Simulation summary

Within r2SCAN+rVV10, BaZnGa (P-6m2) is found to have a volume per atom of 28.1 Å³ per atom.

InAu$_{14}$Mg (Amm2) was studied in DFT-r2SCAN, where its volume per atom equals 17.8 Å³ per atom.

Cu$_2$Nb (Immm) was studied in DFT-r2SCAN, where its volume per atom equals 13.7 Å³ per atom.

Within r2SCAN+rVV10, AuTlO$_2$ (R$\bar{3}$m) is found to have a volume per atom of 16.1 Å³ per atom.

wurtz-stannite CdAg$_2$GeS$_4$ was studied in HSE06+D3, where its volume per atom equals 22.2 Å³ per atom.

Within HSEsol, Ge$_{38}$Sb$_7$PI$_8$ (R3) is found to have a volume per atom of 23.2 Å³ per atom.

Within DFT-PBEsol, Ti$_6$CdN$_4$ (Cmcm) is found to have a volume per atom of 11.5 Å³ per atom.

Within DFT-HSE06, tetragonal In$_2$S$_3$ is found to have a volume per atom of 24.0 Å³ per atom. When it is measured, the volume is 23.49 Å³/atom (293 K, diffraction).

RuCd$_3$Hg$_8$Te$_{12}$ (P1) was studied in r2SCANh, where its volume per atom equals 34.5 Å³ per atom.

Cr$_2$Nd$_2$BaO$_7$ (I4/mmm) was studied in DFT-r2SCAN, where its volume per atom equals 12.8 Å³ per atom.

Cr$_5$Se$_8$ (C2/m) was studied in r2SCAN+rVV10, where its volume per atom equals 20.1 Å³ per atom.

hcp Tm (P6$_3$/mmc) (spin polarization neglected) was studied in DFT-r2SCAN, where its volume per atom equals 30.3 Å³ per atom. Measurements on Tm (P63/mmc) find a volume of 30.27 Å³/atom (diffraction).

PtLuP (P$\bar{6}$m2) was studied in DFT-r2SCAN, where its volume per atom equals 18.2 Å³ per atom.

covellite CuS (P63/mmc) (no spin) was studied in r2SCAN+rVV10, where its volume per atom equals 16.6 Å³ per atom. In experiments on CuS (P63/mmc), the volume is 17.04 Å³/atom (diffraction).

Within DFT-r2SCAN, Cu$_4$Pt$_3$ (R$\bar{3}$) is found to have a volume per atom of 13.1 Å³ per atom.

Within DFT-r2SCAN, Sc$_4$Mg$_3$O$_9$ (R3) is found to have a volume per atom of 11.4 Å³ per atom.

Al$_2$CaSe$_4$ (Cccm) was studied in r2SCAN+rVV10, where its volume per atom equals 24.9 Å³ per atom.

Within DFT-r2SCAN, B1 BiY is found to have a volume per atom of 31.6 Å³ per atom.

Zr$_4$LaS$_8$ (R$\bar{3}$m) was studied in DFT-r2SCAN, where its volume per atom equals 24.3 Å³ per atom.

Ni$_5$Th (P6/mmm) was studied in DFT-r2SCAN, where its volume per atom equals 13.7 Å³ per atom. When Ni5Th (P6/mmm) is measured, the volume is 13.96 Å³/atom (diffraction).

Within DFT-r2SCAN, Nb2Co3Ge (P63/mmc) is found to have a volume per atom of 13.7 Å³ per atom.

Sc2RhIn (Fm-3m) was studied in DFT-r2SCAN, where its volume per atom equals 19.4 Å³ per atom.

Mo$_2$Ba$_3$O$_7$ (I4/mmm) was studied in DFT-r2SCAN, where its volume per atom equals 14.8 Å³ per atom.

Within DFT-r2SCAN, ZnIrZr (Cmcm) is found to have a volume per atom of 17.0 Å³ per atom.